Simulation summary

Crystal  Symmetry  System  Theory  Remark  Result  lab value
ordered MgS0.5Te0.5  R3m  -  WC  -  calculated smallest valence-to-conduction band gap at the same k-point 1.379 eV  -
BaZrS3  P63/mmc  -  PBEsol  doubtful: the cell is unstable against strain in DFT  c11 83.66 GPa; c12 34.04 GPa; c13 13.50 GPa; c33 119.6 GPa; c44 -12.92 GPa  -
S4 Sn1 V1  P3m1  -  MACE-MPA-0+D3(BJ) (machine-learned potential)  -  min. optical phonon freq. at Γ (imag. as negative) 11.91 cm-1  -
HfTe3  -  sheet  PBEsol  without LO-TO splitting  maximum zone-center phonon frequency (no LO-TO splitting) 196 cm-1  -
ordered Ge0.25Si0.75  R3m  biaxial ε∥ = +1.5%, (0001) plane  GW (G0W0@PBE)  -  calculated VBM–CBM gap 0.92 eV  -
G-phase Zr6Co7Al16  -  uniaxially strained by -0.5% along [001]  PBEsol  -  calculated VBM–CBM gap 0.00 eV  -
Co8 Ta1 Ti3  R3m  -  PBEsol  doubtful  magnetic moment per atom 0.07 μB per atom  -
Mn1 O3 Zr1  R3c  biaxial ε∥ = -1%, (0001) plane  MACE-MPA-0 (machine-learned potential)  -  V/N 12.9 Å³/atom  -
Ni2 Pd1 Pt1 Si4  Pm  biaxial ε∥ = +2.4%, (001) plane  PBE  -  a 5.538 Å; unit-cell edge length b 3.531 Å; lattice constant c 5.741 Å; volumetric mass density 7.857 g/cc; mean distance to the closest neighbouring atom 2.348 Å; minimum first-shell distance around Ni 2.318 Å  -
ordered Ba0.5Sr0.5FCl  Imma  uniaxially strained by -1% along [010]  PET-MAD-S 1.6 (machine-learned potential)  -  V/N 21.7 Å³/atom  -
β-brass (CuZn)  -  at 5 GPa  PBE  -  V/N 12.5 Å³/atom  CuZn (Pm-3m) at ambient pressure: volume = 12.77 Å³/atom (diffraction)
F6 Fe1 K2 Mg1  C2/m  -  PBE  -  bulk modulus B 53 GPa  -
Pb1 Ti3  P63/mmc  under biaxial strain of +3.6% in the (0001) plane, other dimensions fixed  PBEsol  -  N(E) within ~0.2 eV of EF 1.298 states/eV per atom; strain energy per atom 32.89 meV per atom; mean in-plane stress (negative in compression) 7.775 GPa  -
Ge1 Si6  R3m  -  HSE06  -  calculated smallest valence-to-conduction band gap at the same k-point 2.070 eV  -
Co1 Fe2 Mn2 Ni3  P4mm  at 5 GPa  WC  doubtful  spin polarization near the Fermi level 16.98 %  -
Hg1 O8 Ta2 Zr1  Cm  -  PBE  -  formation energy per atom -2.46 eV per atom  -
CaPd2As2  I4/mmm  -3% biaxial strain in the (001) plane  rSCAN  -  V/N 18.4 Å³/atom  -
rutile SnO2  P42/mnm  +1.2% biaxial strain in the (110) plane  GW (G0W0@PBE)  -  calculated smallest valence-to-conduction band gap at the same k-point 1.982 eV  unstrained SnO2 (P42/mnm): band gap = 3.59 eV
B1 F2 Na1 O3 Zn2  R32  at 5 GPa  LAK  -  calculated VBM–CBM gap 3.64 eV  -
O6 Pb1 Sr2 Zr1  Pmm2  -  PBEsol  -  volumetric mass density 6.440 g/cc; mean distance to the closest neighbouring atom 2.166 Å; a 4.148 Å; unit-cell edge length b 8.311 Å; lattice constant c 4.260 Å; Pb-site bond length averaged over the 5 nearest neighbours 2.108 Å  -
ordered Sn0.75Ge0.25O2  Immm  uniaxially strained by -1.5% along [010]  PET-MAD-S 1.6 (machine-learned potential)  -  strain energy per atom 2.797 meV per atom; uniaxial stress (+ tensile, − compressive) -5.369 GPa  -
Y2CrMnO6  P-6m2  -  PBE  -  formation energy per atom -2.67 eV per atom  -
wurtzite cadmium telluride  P63mc  biaxial ε∥ = +1%, (11-20) plane  PBEsol  -  strain energy per atom 1.116 meV per atom; mean in-plane stress (negative in compression) 0.630 GPa  -
Na5 Rb1 S6  Amm2  biaxial ε∥ = +3%, (010) plane  PET-OMat-S+D3(BJ) (machine-learned potential)  -  V/N 24.4 Å³/atom  -